Computed values

Task: estimate the AM05 result for Zn substituting for V (12-fold site) in V3B2 (P4/mbm) (1 in 18).
Answer: density of states N(E) averaged over approximately EF ± 0.4 eV 0.431 states/eV per atom

Task: estimate the r2SCAN result for a neutral carbon-site vacancy (site 3 of 4) in Ge7Si3C4 (Cm) (42 atoms/cell).
Answer: density of states N(E) averaged over approximately EF ± 0.4 eV 0.221 states/eV per atom

Task: estimate the r2SCAN result for the Pt-Cu compound Pt5Cu6 (P1).
Answer: density of states N(E) averaged over approximately EF ± 0.4 eV 0.675 states/eV per atom

Q: What does LDA give for a neutral titanium-on-molybdenum antisite in titanium molybdenum nitride (TiMoN2) (P6_3/mmc) (32 atoms/cell)?
A: The density of states N(E) averaged over approximately EF ± 0.4 eV is 0.433 states/eV per atom.

Task: estimate the HSE06 result for Y8Si3PTe4 (R-3m).
Answer: density of states N(E) averaged over approximately EF ± 0.4 eV 0.173 states/eV per atom

Task: estimate the MS-B86bl result for a neutral titanium-site vacancy (site 3 of 3) in Ti-Fe-Ga compound Ti5Fe4Ga (P4/mmm) (40 atoms/cell).
Answer: density of states N(E) averaged over approximately EF ± 0.4 eV 0.351 states/eV per atom

Task: estimate the BLYP result for nitrogen at the oxygen position (3-fold site) in sodium ruthenium bismuth oxide (NaRuBi2O6) (R3) (1-in-18 replacement).
Answer: density of states N(E) averaged over approximately EF ± 0.4 eV 0.423 states/eV per atom

Task: estimate the HSE06 result for Hf8C5N3 (R-3m).
Answer: density of states N(E) averaged over approximately EF ± 0.4 eV 0.167 states/eV per atom

Task: estimate the HSE06 result for gallium at the tin position (11-fold site) in La-Rh-Sn compound LaRhSn5 (P4/mmm) (1-in-20 replacement) (remark: doubtful: the cells may differ in a second way, such as a distortion that only some of them made, so their differences needn't come from the stated change).
Answer: density of states N(E) averaged over approximately EF ± 0.4 eV 0.293 states/eV per atom

Task: estimate the r2SCAN result for a neutral N vacancy (next to 3 Ta and 3 W) in Ta2WN3 (P-6m2) (24-atom cell).
Answer: density of states N(E) averaged over approximately EF ± 0.4 eV 0.233 states/eV per atom

Q: What does r2SCAN+rVV10 give for Hf5IrNi2 (Fmmm)?
A: The density of states N(E) averaged over approximately EF ± 0.4 eV is 0.922 states/eV per atom.

When FeAl (Pm-3m) is measured, the ordered moment is 0 μB (for Fe).
Q: What does WC give for FeAl (Pm-3m)?
A: The density of states N(E) averaged over approximately EF ± 0.4 eV is 1.162 states/eV per atom, the spin polarization around the Fermi energy is -57.45 % and the largest local spin magnetic moment μ_spin is 0.689 μ_B.

Q: What does MS-B86bl give for cobalt nickel silicide (Co3NiSi8) (P4/mmm)?
A: The density of states N(E) averaged over approximately EF ± 0.4 eV is 0.269 states/eV per atom.

Q: What does r2SCAN give for a neutral vanadium-site vacancy in vanadium tantalum niobium carbide (VTa2NbC4) (R3m) (32 atoms/cell)?
A: The density of states N(E) averaged over approximately EF ± 0.4 eV is 0.331 states/eV per atom.

Task: estimate the PBEsol result for vanadium at the tungsten position in TaWGeSi3 (P4mm) (1-in-4 replacement).
Answer: density of states N(E) averaged over approximately EF ± 0.4 eV 0.266 states/eV per atom

Q: What does HSE06 give for the Ca-Pd-Zn compound Ca2Pd2Zn (C2/m)?
A: The density of states N(E) averaged over approximately EF ± 0.4 eV is 0.335 states/eV per atom.